DFT results

Calculations on SiGe (P3m1) with PBEsol yield an enthalpy of formation of 0.0 eV per atom.

Calculations on NiReSb (F-43m, cubic) with MACE-MPA-0 (machine-learned potential) yield an enthalpy of formation of 0.6 eV per atom.

Calculations on B2NP (R3m, rhombohedral) with MACE-MPA-0 (machine-learned potential) yield an enthalpy of formation of -0.3 eV per atom.

With TPSS, we obtain for AgCuSn2 (P-6m2) (remark: doubtful: it includes the strain energy of another functional's geometry) an enthalpy of formation of 0.0 eV per atom.

Calculations on AlNb8Ni2Si (P422, tetragonal) with PBE (remark: doubtful: it includes the strain energy of another functional's geometry) yield an enthalpy of formation of -0.3 eV per atom.

With PBEsol, we obtain for Pt3Zn3Sn2 (Pmm2) an enthalpy of formation of -0.3 eV per atom.

With PBE, we obtain for Cr2TaNbO8 (Imm2) (remark: doubtful: it includes the strain energy of another functional's geometry) an enthalpy of formation of -2.5 eV per atom.

Calculations on BaMgSTe (R3m, rhombohedral) with PBE yield an enthalpy of formation of -1.4 eV per atom.

With TPSS, we obtain for Si4Ti3Zr (Pmm2, orthorhombic) (remark: doubtful: it includes the strain energy of another functional's geometry) an enthalpy of formation of -0.6 eV per atom.

With PBE, we obtain for wurtzite GaAs (P63mc) an enthalpy of formation of -0.3 eV per atom. In experiments on GaAs (zincblende, F-43m), the formation enthalpy is -74 kJ/mol.

With r²SCAN, we obtain for O6SnSr2Ti (Fm-3m, cubic) an enthalpy of formation of -3.0 eV per atom.

Calculations on O10Ta3V (Pm, monoclinic) with LDA (remark: doubtful: it includes the strain energy of another functional's geometry) yield an enthalpy of formation of -3.0 eV per atom.

Calculations on Lu3Ru2 (P6_3/m, hexagonal) with PBE yield an enthalpy of formation of -0.3 eV per atom.

With LDA, we obtain for Al2PSb (P-4m2, tetragonal) an enthalpy of formation of -0.3 eV per atom.

With LDA, we obtain for a sheet of Cr3Se4 an enthalpy of formation of -0.3 eV per atom.

Calculations on NbTaSTe3 (P3m1) with vdW-DF-cx yield an enthalpy of formation of -0.6 eV per atom.

With LAK, we obtain for dolomite-type B2CaO6Sn an enthalpy of formation of -2.7 eV per atom.

With LDA, we obtain for CoFeNiPt (P4mm, tetragonal) (remark: doubtful: it includes the strain energy of another functional's geometry) an enthalpy of formation of 0.1 eV per atom.

Calculations on O4SnZn3 (Cm, monoclinic) with PBEsol yield an enthalpy of formation of -1.3 eV per atom.

Calculations on AlTaO4 (I-4m2) with r²SCAN+rVV10 (remark: doubtful: it includes the strain energy of another functional's geometry) yield an enthalpy of formation of -3.2 eV per atom.

With PET-OMat-S (machine-learned potential), we obtain for CoNi6Pt (P4/mmm, tetragonal) an enthalpy of formation of 0.0 eV per atom.

Calculations on Cu6ZnGe (P-6m2) with MS2 (remark: doubtful: it includes the strain energy of another functional's geometry) yield an enthalpy of formation of -0.1 eV per atom.

Calculations on NbO8TaTl6 (Amm2, orthorhombic) with WC (remark: doubtful: it includes the strain energy of another functional's geometry) yield an enthalpy of formation of -1.5 eV per atom.

With PBEsol, we obtain for Ge2SSe (R-3m, rhombohedral) an enthalpy of formation of -0.2 eV per atom.

Calculations on BaOSrTe (P4/mmm, tetragonal) with MS2 (remark: doubtful: it includes the strain energy of another functional's geometry) yield an enthalpy of formation of -1.7 eV per atom.

Calculations on Fe2KSb2 (I4/mmm, tetragonal) with PBEsol yield an enthalpy of formation of -0.1 eV per atom.

Calculations on Hg2Pb3Te6Zn (P3m1, trigonal) with PBEsol yield an enthalpy of formation of -0.1 eV per atom.

Calculations on HfTiAl3C4 (P-6m2) with PBEsol yield an enthalpy of formation of -0.5 eV per atom.

With r²SCAN, we obtain for Al2C4Ti3V3 (P-3m1, trigonal) an enthalpy of formation of -0.8 eV per atom.

Calculations on wurtzite indium nitride with PBE yield an enthalpy of formation of 0.1 eV per atom. Experiment gives InN (P63mc) a formation enthalpy of -21 kJ/mol (wurtzite, 298 K).

Calculations on AlGaIn4P6 (Cm, monoclinic) with r²SCAN (remark: doubtful: it includes the strain energy of another functional's geometry) yield an enthalpy of formation of -0.4 eV per atom.

Calculations on KTO (KTaO3) (Cmcm, orthorhombic) with LDA yield an enthalpy of formation of -2.8 eV per atom. Experimentally, KTaO3 (perovskite, Pm-3m) has a formation enthalpy of -1408 kJ/mol, or -2.919 eV/atom (powder, calorimetry).